Calculated properties

Crystal & Symmetry & Case & Method & Result & observed \\
\hline
Mg$_{2}$Zn$_{3}$O$_{5}$ & #8 & Au replacing Mg (AuMg) (site 2 of 2), Au doping level: 16.7% & WC & net spin moment of the cell 0.978 μB; largest spin moment on one atom 0.323 μB & - \\
Ta$_{5}$NbN$_{6}$ & #189 & C replacing N (CN) (next to 1 Nb and 4 Ta), C doping level: 16.7% & LDA & density of states within about 0.4 eV of the Fermi level 0.118 states/eV per atom & - \\
rock-salt InN & Fm-3m & Si substituting for N, 25% Si & r2SCAN & lattice constant a 5.281 Å; mean distance from the doped site to its 6 nearest neighbours 2.697 Å; change in volume per atom 45.12 % & - \\
α-cristobalite GeO2 & P41212 & (001) surface, 12.6 Å film & HSE06@PBE & theoretical smallest direct gap 4.062 eV & bulk GeO2 (rutile, P42/mnm): band gap 4.68 eV (10 K, optical absorption) \\